Q: What does AM05 give for hexagonal Zr4B2TeSe (space group P-6m2, hexagonal)?
A: The cell volume per atom is 17.8 Å³ per atom.

Q: What does r²SCAN-L give for tetragonal HfNiAl5 (space group P4/mmm, tetragonal)?
A: The cell volume per atom is 15.8 Å³ per atom.

Q: What does vdW-DF3-opt2 give for tetragonal HfTiCu (space group P4/nmm, tetragonal)?
A: The cell volume per atom is 16.5 Å³ per atom.

Task: estimate the r²SCAN+rVV10 result for GeSb2S4 (space group R-3m) (-2% biaxial strain in the (0001) plane).
Answer: cell volume per atom 22.5 Å³ per atom

Q: What does r²SCAN+rVV10 give for trigonal Sn2GeC9 (space group P3m1, trigonal)?
A: The cell volume per atom is 9.6 Å³ per atom.

Task: estimate the MACE-MPA-0 (machine-learned potential) result for trigonal Zr3HfAl8 (space group P3m1, trigonal).
Answer: cell volume per atom 17.6 Å³ per atom

Q: What does r²SCAN give for orthorhombic Li2SnO3 (space group Cmmm, orthorhombic) (+2.4% uniaxial strain along [100])?
A: The cell volume per atom is 10.5 Å³ per atom.

Task: estimate the OFR2 result for orthorhombic MgZr3N (space group Pmmm, orthorhombic) (at 8 GPa).
Answer: cell volume per atom 17.5 Å³ per atom

Q: What does r²SCAN+rVV10 give for triclinic Ge4S5O3 (space group P1, triclinic)?
A: The cell volume per atom is 20.0 Å³ per atom.

Task: estimate the r²SCAN result for triclinic Na2ScInI4Br2 (space group P-1, triclinic).
Answer: cell volume per atom 37.3 Å³ per atom

Q: What does GGA-PBEsol give for monoclinic Cu4SnGeS6 (space group Cm, monoclinic)?
A: The cell volume per atom is 18.7 Å³ per atom.

Experiment gives KNbO3 (Amm2) a volume of 12.94 Å³/atom (diffraction).
Q: What does LDA give for orthorhombic perovskite KNbO3?
A: The cell volume per atom is 12.4 Å³ per atom.

Q: What does r²SCAN+D3(BJ) give for Hf2TiTe6 (space group P-3m1) (+2% biaxial strain in the (0001) plane)?
A: The cell volume per atom is 30.2 Å³ per atom.

In the lab, Ba2SnO4 (I4/mmm) shows a volume of 16.17 Å³/atom (diffraction).
Q: What does rigid-ion Morse (force field) give for K2NiF4-type Ba2SnO4?
A: The cell volume per atom is 16.4 Å³ per atom.

Task: estimate the r²SCAN result for rhombohedral MgCd3SeS3 (space group R3m, rhombohedral).
Answer: cell volume per atom 25.5 Å³ per atom

Task: estimate the PET-OMat-S (machine-learned potential) result for HgZnSeTe (space group R3m).
Answer: cell volume per atom 30.1 Å³ per atom

Task: estimate the r²SCAN+D3(BJ)-ATM+SOC result for trigonal InGa3P3Sb (space group P3m1, trigonal) (+0.8% biaxial strain in the (11-20) plane).
Answer: cell volume per atom 23.7 Å³ per atom

Q: What does PET-OMAD-S (machine-learned potential) give for tetragonal Pb5S4Se (space group I4/mmm, tetragonal)?
A: The cell volume per atom is 26.3 Å³ per atom.

Measurements on Pt2Si (I4/mmm) find a volume of 15.49 Å³/atom (diffraction).
Q: What does GGA-PBEsol give for cubic Pt2Si (space group Fm-3m, cubic)?
A: The cell volume per atom is 15.2 Å³ per atom.

Task: estimate the PET-OMat-S (machine-learned potential) result for La2ZrTaGe2 (space group Immm).
Answer: cell volume per atom 24.7 Å³ per atom

Q: What does rVV10 give for hexagonal NbCuAg (space group P6_3/mmc, hexagonal)?
A: The cell volume per atom is 16.0 Å³ per atom.

Task: estimate the rVV10 result for AsP (space group P-3m1).
Answer: cell volume per atom 23.8 Å³ per atom

Task: estimate the GGA-PBEsol result for Ge2SiC (space group P-4m2) (at 3 GPa).
Answer: cell volume per atom 15.9 Å³ per atom

Q: What does rev-vdW-DF2 give for GaAl4P2As3 (space group I-4m2) (+0.75% uniaxial strain along [110])?
A: The cell volume per atom is 22.2 Å³ per atom.

Q: What does PET-OMat-S+D3(BJ) (machine-learned potential) give for triclinic AuAsSe4 (space group P-1, triclinic)?
A: The cell volume per atom is 27.0 Å³ per atom.

Q: What does r²SCAN give for CuNbGe (space group I4/mmm)?
A: The cell volume per atom is 14.8 Å³ per atom.

Task: estimate the GGA-PBEsol result for orthorhombic FeTaO4 (space group F222, orthorhombic).
Answer: cell volume per atom 12.2 Å³ per atom

Task: estimate the LDA result for rhombohedral LaMgAuAg (space group R3m, rhombohedral).
Answer: cell volume per atom 22.2 Å³ per atom

Q: What does r²SCAN give for Mg5S3Se2 (space group I-4m2)?
A: The cell volume per atom is 24.1 Å³ per atom.

Task: estimate the HISS result for monoclinic MoP2 (space group C2/m, monoclinic) (-3% biaxial strain in the (001) plane).
Answer: cell volume per atom 13.5 Å³ per atom

Q: What does GAM give for hexagonal HfTaNb4N6 (space group P-6m2, hexagonal)?
A: The cell volume per atom is 10.9 Å³ per atom.

Task: estimate the SG4 result for tetragonal Mg5S4Te (space group I-4m2, tetragonal).
Answer: cell volume per atom 24.3 Å³ per atom